According to DFT (r2SCAN), AgCo3CrSe5 (R3m, no. 160) has a volume per atom of 21.3 Å^3/atom.
According to a test of r2SCAN's magnetic order (no splitting calculated), Cu(OH)Cl (P21/c, no. 14) has an average altermagnetic spin splitting (HSE06) of 0.000 eV.
At the DFT (r2SCAN) level, SrIn2P2 (R-3m, no. 166) shows a volume per atom of 26.4 Å^3/atom. In the lab, SrIn2P2 (P63/mmc) shows a volume of 25.86 Å³/atom (90 K, diffraction).
According to DD-r2SCANH with spin-orbit coupling, RbLuHfO4 (Pmc21, no. 26) has a calculated band gap of 6.90 eV.
At the DFT-PBE level, La4Yb3Rh4Te5 (R-3m, no. 166) shows a formation energy from the elements of -1.22 eV per atom.
According to r2SCAN+U, Ca3CoRhO6 (C2/c) has a formation energy from the elements of -2.33 eV per atom.
At the DFT (r2SCAN) level, Mg2Pd3AgCd2 (P4/mmm, no. 123) shows a formation energy from the elements of -0.49 eV per atom.
At the HSEsol level, B2 BaTe shows a volume per atom of 36.3 Å^3/atom. Experiment gives BaTe (Fm-3m) a volume of 42.62 Å³/atom (diffraction).
According to DFT (r2SCAN), LuHfTi2Ge2 (P4/nmm, no. 129) has a net spin moment of 0.46 μB/atom.
At the r2SCAN+U level, Fe2(PO4)Cl (Fddd, no. 70) shows a volume per atom of 13.4 Å^3/atom. In the lab, Fe2(PO4)Cl (C2/c) shows a volume of 13.54 Å³/atom (diffraction).
According to r2SCAN+U, Ca2FeClF6 (P4/mmm, no. 123) has a volume per atom of 19.5 Å^3/atom.
According to DFT (r2SCAN), BaLu3ZrN5 (R3m, no. 160) has a net spin moment of 0.00 μB/atom.
At the hybrid DFT (HSE06) level, KAgO2 (Pmmm, no. 47) shows a calculated band gap of 2.26 eV.
According to r2SCAN+U+rVV10, ZnMnWBr7 (C2221) has a formation energy from the elements of -0.89 eV per atom.
According to DFT (r2SCAN), Co3Ni2Rh (P-62m) has a max. atomic moment of 2.02 Bohr magnetons, a volume magnetization μ0M of 1.38 T, a spin polarization ratio at the Fermi energy (absolute value) of 39 % and a magnetic energy difference ΔE = E_other − EFM (lowest-energy other order) of 475 meV per magnetic atom.
At the DFT (r2SCAN) level, GdB3O6 (P21, no. 4) (remark: the magnetic order is undecided) shows a max. atomic moment of 6.88 Bohr magnetons, a volume magnetization μ0M of 0.96 T and a magnetic energy difference ΔE = E_other − EFM (lowest-energy other order) of 0.0 meV per magnetic atom.